First-principles data

berndtite (SnS2) (P-3m1), -3% biaxial (0001) strain at constant perpendicular cell length by PBE+rVV10L => direction-averaged hole mass m_h (harmonic mean) 0.534 m_e, strain energy per atom 21.66 meV per atom, average in-plane stress (tensile positive) -5.160 GPa
orthorhombic MgTe (Cmc21) by PET-OMAD-S (machine-learned potential) => average volume per atom 33.3 Å³ per atom [measured: MgTe (P63mc): volume 32.42 Å³/atom (diffraction)]
delta-TiH2 (Fm-3m), +2% biaxial strain in the (001) plane, other dimensions held by PET-MAD-S 1.6 (machine-learned potential) => strain energy per atom 4.426 meV per atom, average in-plane stress (tensile positive) 4.800 GPa
tetragonal WMo3 (P4/mmm) by DFT (PBEsol) => phonon-limited basal-plane resistivity at room temperature 6.044 micro-ohm cm, ρ_c (phonon-limited, 300 K) 6.503 micro-ohm cm, total EPC strength λ 0.382, 300 K electron mean free path 12.37 nm
omega-phase Ti, -1.5% isotropic strain within the (0001) plane by DFT (PBEsol) => lowest optical-branch frequency at the BZ center (negative for an imaginary mode) 128.5 1/cm, phonon-limited basal-plane resistivity at room temperature 40.67 micro-ohm cm, ρ_c (phonon-limited, 300 K) 42.39 micro-ohm cm, total EPC strength λ 0.473, 300 K electron mean free path 3.281 nm [measured: unstrained Ti (hcp (α), P63/mmc): resistivity 46.9 μΩ cm (single crystal, in the basal plane, 300 K); unstrained Ti (hcp, P63/mmc): electron–phonon coupling constant 0.38; unstrained Ti (hexagonal, P63/mmc): resistivity 48 μΩ cm (single crystal, along c, 298 K)]
rhombohedral MgGeN2 (R-3m) by PET-MAD-S 1.6 (machine-learned potential) => lowest optical-branch frequency at the BZ center (negative for an imaginary mode) 223.6 1/cm, directionally averaged lattice thermal conductivity κ_L at room temperature 20.53 W/m-K, 300 K lattice thermal conductivity (LTC) transverse to the c axis 22.28 W/m-K, lattice contribution to the c-axis thermal conductivity at room temperature 17.03 W/m-K, κ_l,avg (300 K, no isotope scattering) 21.71 W/m-K
fcc Ir (Fm-3m) by PBEsol+SOC => average DOS within approximately ±0.2 eV of the Fermi level 0.911 states/eV per atom, average Fermi velocity 7.372 10⁵ m/s
trigonal YGaN2 (P3m1), -3% biaxial (0001) strain at constant perpendicular cell length by GLLB-SC (remark: doubtful) => direction-averaged hole mass m_h (harmonic mean) 2.890 m_e
TiHfC2 (P4/mmm) by PET-OMAD-S (machine-learned potential) => G_H 159.7 GPa, E_Hill 394.5 GPa, C11 456.1 GPa, C12 183.9 GPa, C13 105.0 GPa, C33 532.4 GPa
rhombohedral HfTiN2 (R-3m) by DFT (PBEsol) => heat of formation -1.95 eV per atom
cubic Li8Se3O (Pm-3m) by PET-OMAD-S+D3(BJ) (machine-learned potential) => average volume per atom 13.9 Å³ per atom
In2PAs (I-42d) by PET-OMAD-S (machine-learned potential) => average volume per atom 26.8 Å³ per atom
delafossite CuGaO2 (R-3m), +2% biaxial strain in the (0001) plane by DFT (PBEsol) => theoretical direct band gap 1.543 eV [measured: unstrained CuGaO2 (Pna21): band gap 1.47 eV (powder, diffuse reflectance absorption edge)]
AlGaN2 (R-3m), on the lattice of ScGaN2 by WC => electron effective mass 0.27 m_e
trigonal CaMg2Sb2 (P-3m1), P = 3 GPa by PBEsol+D3 => direction-averaged hole mass m_h (harmonic mean) 0.213 m_e
α-MoB2 (P6/mmm) by DFT (PBE) => average volume per atom 8.8 Å³ per atom [measured: volume 8.27 Å³/atom (diffraction)]
trigonal NbW2 (P-3m1) by r2SCAN meta-GGA => average DOS within approximately ±0.2 eV of the Fermi level 0.415 states/eV per atom, average Fermi velocity 8.177 10⁵ m/s, intraband plasma frequency ω_p (isotropic average) 7.552 eV, intraband plasma frequency ω_p (E ∥ ab) 7.582 eV, Drude plasma energy ħω_p along the c axis 7.492 eV, orientationally averaged ρλ figure of merit 8.376 10⁻¹⁶ Ω m²
tetragonal B2NAs (P-4m2), -1.5% uniaxial strain parallel to [110] by r2SCAN meta-GGA => strain energy per atom 2.530 meV per atom, stress along the uniaxial loading direction (positive for tension) -5.436 GPa
tetragonal In2GaP2As (I-4m2) by DFT (PBEsol) => average volume per atom 24.4 Å³ per atom
SiGe (P-6m2) by GLLB-SC => theoretical direct band gap 0.893 eV
hexagonal graphite (C), P = 8 GPa by GFN1-xTB (tight binding) => theoretical bandgap energy 0.00 eV [measured: C (graphite, P63/mmc) at ambient pressure: band gap 0.0 eV (0 K)]
tetragonal In3As2Sb (I-4m2) by PET-OMAD-S (machine-learned potential) => G_H 21.82 GPa, E_Hill 56.83 GPa, C11 82.54 GPa, C12 23.11 GPa, C13 38.70 GPa, C33 65.63 GPa
KF (Fm-3m), at 10 GPa by HSE06 hybrid DFT => theoretical direct band gap 9.560 eV [measured: KF (rocksalt, Fm-3m) at ambient pressure: band gap 10.7 eV]
tetragonal Al2AsSb (P-4m2), +1.5% isotropic strain within the (001) plane by DFT (PBEsol) => C13 43.72 GPa, C33 83.08 GPa, C44 42.81 GPa, strain energy per atom 3.245 meV per atom, average in-plane stress (tensile positive) 1.321 GPa, Poisson's ratio (Hill) 0.259